DFT results

When ZnAg2Zr (Fm-3m) (at the lattice parameters of ZrCu2Zn) is calculated with LDA, the computed energy gap is 0.0 eV.
When monoclinic zirconium oxide is calculated with PBE, the computed energy gap is 3.7 eV. Experimentally, it has a band gap of 5.5 eV.